In experiments on Sr3Ti2O7 (I4/mmm), the volume is 12.92 Å³/atom (diffraction). According to PBEsol, Ruddlesden–Popper Sr3Ti2O7 has a volume of 12.7 Å3/atom.
At the HSE06 level, HfAu3 (#59) shows a volume of 18.0 Å3/atom.
In the lab, TlInSe2 (I4/mcm) shows a volume of 27.90 Å³/atom (diffraction). According to r2SCAN, tetragonal thallium indium diselenide has a volume of 28.9 Å3/atom.
As measured, ScIr2 (Fd-3m) has a volume of 16.53 Å³/atom (diffraction). According to RPBE, C15 ScIr2 (Fd-3m) has a volume of 17.2 Å3/atom.
Measurements on MoO3 (Pnma) find a volume of 12.68 Å³/atom (293 K, diffraction). At the PET-OMATPES (a learned potential that was trained on r2SCAN), at its own relaxed structure and not DFT's level, orthorhombic molybdenum trioxide shows a volume of 12.9 Å3/atom.
As measured, MgF2 (P42/mnm) has a volume of 10.73 Å³/atom (diffraction). At the revPBE level, rutile MgF2 (P42/mnm) shows a volume of 11.8 Å3/atom.
Measurements on BaEu2ZnO5 (Pnma) find a volume of 14.48 Å³/atom (diffraction). According to r2SCAN+rVV10, BaEu2ZnO5 (Pnma) has a volume of 14.3 Å3/atom.
In experiments on Zr2Co (I4/mcm), the volume is 18.62 Å³/atom (diffraction). According to PBEsol, Zr2Co (#140) has a volume of 17.7 Å3/atom.
Measurements on SrFe12O19 (P63/mmc) find a volume of 10.81 Å³/atom (293 K, diffraction). At the PBE level, SrFe12O19 (P63/mmc) shows a volume of 10.3 Å3/atom.
Experiment gives PbSe (Fm-3m) a volume of 28.67 Å³/atom (298 K, diffraction). According to optB88-vdW, rock-salt lead selenide (#225) has a volume of 29.8 Å3/atom.
In the lab, BiCdO2Cl (P21/m) shows a volume of 18.65 Å³/atom (293 K, diffraction). According to r2SCAN0, BiCdO2Cl (#11) has a volume of 18.7 Å3/atom.
In experiments on Na2CdGe2Se6 (Cc), the volume is 27.11 Å³/atom (296 K, diffraction). At the r2SCAN+D3 level, Na2CdGe2Se6 (#9) shows a volume of 27.1 Å3/atom.
In experiments on BaAg2SnS4 (I222), the volume is 24.78 Å³/atom (diffraction). At the r2SCAN level, BaAg2SnS4 (#23) shows a volume of 25.4 Å3/atom.
In experiments on Bi4O3(BO3)2 (P21/c), the volume is 13.55 Å³/atom (diffraction). At the PBEsol level, Bi4O3(BO3)2 (#14) shows a volume of 13.4 Å3/atom.
In experiments on CaSnO3 (Pnma), the volume is 12.42 Å³/atom (diffraction). According to r2SCAN, CaSnO3 (Pnma) has a volume of 12.4 Å3/atom.
When OsSi (P213) is measured, the volume is 13.22 Å³/atom (diffraction). According to MACE-MPA-0 (a learned potential that was trained on PBE), at its own relaxed structure and not DFT's, FeSi-type OsSi (P213) has a volume of 13.4 Å3/atom.
Measurements on CdMoTeO6 (P-421m) find a volume of 14.05 Å³/atom (diffraction). At the HSEsol level, cadmium telluromolybdate (CdMoTeO6) (#113) shows a volume of 13.7 Å3/atom.
When Cd4As2I3 (Pa-3) is measured, the volume is 30.46 Å³/atom (diffraction). At the vdW-DF3-opt2 level, Cd4As2I3 (#205) shows a volume of 30.9 Å3/atom.
At the PBE+D3 level, SrAuSi3 (I4mm) shows a volume of 18.9 Å3/atom.
When Cs2W3O9(TeO3) (P63) is measured, the volume is 16.03 Å³/atom (296 K, diffraction). According to vdW-DF2, Cs2W3O9(TeO3) (#173) has a volume of 17.4 Å3/atom.
In the lab, NaB15 (Imma) shows a volume of 7.92 Å³/atom (diffraction). At the vdW-DF-cx level, NaB15 (#74) shows a volume of 7.9 Å3/atom.
Experiment gives K3Mo10O30 (C2/m) a volume of 14.08 Å³/atom (diffraction). At the rev-vdW-DF2 level, potassium blue bronze (K3Mo10O30) shows a volume of 14.2 Å3/atom.
In experiments on Bi2I4O13 (P212121), the volume is 15.62 Å³/atom (163 K, diffraction). At the BLYP level, Bi2I4O13 (#19) shows a volume of 18.1 Å3/atom.
When PbSiO3 (P2/c) is measured, the volume is 14.93 Å³/atom (diffraction). At the optB86b-vdW level, alamosite (lead metasilicate) shows a volume of 14.9 Å3/atom.